At the GGA-PBE level, t-ZrO2 (remark: doubtful) shows a volume of 11.5 Å³ per atom. Experimentally, ZrO2 (P42/nmc) has a volume of 11.16 Å³/atom (diffraction).
At the GGA-PBEsol level, Li8Ag4BiSb3 (P-43m, #215) shows a volume of 17.9 Å³ per atom.
At the PBE+D3(BJ) level, As2Se3 (P21/c, #14) shows a volume of 24.1 Å³ per atom. Experiment gives it a volume of 25.62 Å³/atom (diffraction).
At the r2SCAN+D3(BJ) level, SiH (P-3m1, #164) shows a volume of 15.9 Å³ per atom. When SiH (P-3m1) is measured, the volume is 17.15 Å³/atom (diffraction).
According to GGA-PBE, Ge4Sn (Imm2) has a volume of 26.5 Å³ per atom.
At the GGA-PBE level, RuCo5Ni (Cm, #8) shows a volume of 11.4 Å³ per atom.
At the PET-OMat-S+D3(BJ) (machine-learned potential) level, Bi2InSbSe6 (Cm, #8) shows a volume of 27.1 Å³ per atom.
At the revTPSS level, Mg3CdO4 (Pm-3m, #221) shows a volume of 10.8 Å³ per atom.
At the GGA-PBE level, Al4B2P5N (P1, #1) shows a volume of 15.6 Å³ per atom.
At the MACE-MPA-0 (machine-learned potential) level, TiWSi4 (F222, #22) shows a volume of 13.7 Å³ per atom.
At the revPBE+D3(BJ) level, AlGa3N2As2 (Fmm2, #42) shows a volume of 16.2 Å³ per atom.
According to GGA-PBEsol, ZrSiC2 (Cm, #8) has a volume of 12.7 Å³ per atom.
At the GGA-PBEsol level, Mo2Co2NiSi4 (P3m1, #156) shows a volume of 13.4 Å³ per atom.
At the EAM (force field) level, TaW3 (Fm-3m, #225) shows a volume of 16.3 Å³ per atom.
At the r²SCAN level, Cu2In2HfSnO8 (Imm2, #44) shows a volume of 12.8 Å³ per atom.
At the PET-OMat-S+D3(BJ) (machine-learned potential) level, Sn2GeSe6 (C2/m, #12) shows a volume of 24.3 Å³ per atom.